Computed values

Within vdW-DF-cx, B20 nickel monosilicide (space group #198) (+2% uniaxial strain along [001], other dimensions held) is found to have a density of states within about 0.2 eV of the Fermi energy of 0.340 states/eV per atom.

tetragonal rutile tin(IV) oxide was studied in PW91 (remark: without LO-TO splitting), where its highest phonon wavenumber at q = 0 (without LO–TO splitting) equals 723 cm-1. In the lab, SnO2 (P42/mnm) shows a highest zone-centre phonon of 777 cm⁻¹ (rutile, single crystal, B2g mode).

Within PET-OMat-S (machine-learned potential), Y₆ScInN₈ (space group #166) (-2% biaxial strain in the (10-10) plane) is found to have a strain energy of 12.63 meV/atom and a mean biaxial stress (tension positive) of -7.409 GPa.

Ti₂PdZn (space group #123) (-3% biaxial strain in the (001) plane, other dimensions held) was studied in PET-OMAD-S (machine-learned potential) (remark: doubtful: it relaxed to a cell whose proportions differ from the given one's by over 8%), where its lowest optical phonon frequency at Γ (imaginary shown as negative) equals 146.2 cm-1.

Ga3As2Sb (space group P3m1) was studied in rSCAN, where its theoretical electronic band gap equals 0.00 eV.

Within PBEsol, TiMo₃N₄ (space group #187) is found to have a density of states at the Fermi level of 0.459 states/eV per atom, a modulus of rigidity (Hill average) of 229.0 GPa, a polycrystalline Young's modulus (Hill) of 565.1 GPa, a C11 of 612.4 GPa, a C12 of 197.8 GPa and a C13 of 206.3 GPa.

ordered In₀.₅Al₀.₅As (space group #156) was studied in HSE06@PBE, where its theoretical electronic band gap equals 1.26 eV.

Within PBEsol, CaCu₂P₂ (space group #139) is found to have a product of resistivity and electron mean free path along the c direction of 16.80 10⁻¹⁶ Ω m².

Within r2SCAN, Ba₃Al₂Sn₂ (space group #71) is found to have a volume per atom of 36.0 Å3/atom. When it is measured, the volume is 35.41 Å³/atom (diffraction).

Within PBE+D3(BJ), In₃Se₂S (space group #8) (+3% biaxial strain in the (001) plane) is found to have a strain energy of 11.43 meV/atom and a mean biaxial stress (tension positive) of 2.068 GPa.

Within GW (G₀W₀@PBEsol), Ru4GeSi3 (space group R3) (remark: doubtful: the step to a band edge, which was taken from another method's bands, may not hold here) is found to have a theoretical electronic band gap of 0.28 eV.

ordered Ga₀.₅Al₀.₅Sb (space group #115) was studied in MACE-MPA-0 (machine-learned potential), where its modulus of rigidity (Hill average) equals 25.76 GPa, its polycrystalline Young's modulus (Hill) equals 66.25 GPa, its C11 equals 93.04 GPa, its C12 equals 21.75 GPa, its C13 equals 40.37 GPa and its C33 equals 72.67 GPa.

Within SCAN, yttrium orthoniobate (space group #115) (at 15 GPa) is found to have a theoretical smallest valence-to-conduction band gap at the same k-point of 2.465 eV. Experimentally, YNbO4 (C2/c) at ambient pressure has a band gap of 4.1 eV.

InGaO3 (space group R3c) was studied in PBEsol, where its orientationally averaged effective hole mass (harmonic average) equals 1.520 m0.

ordered Ga₀.₄Al₀.₆As (space group #119) (-1.6% biaxial strain in the (001) plane) was studied in r2SCAN+D3(BJ), where its volume per atom equals 22.1 Å3/atom.

ordered W₀.₃₇₅Mo₀.₆₂₅N (space group #187) (-2.25% biaxial strain in the (0001) plane) was studied in r2SCAN, where its theoretical electronic band gap equals 0.00 eV.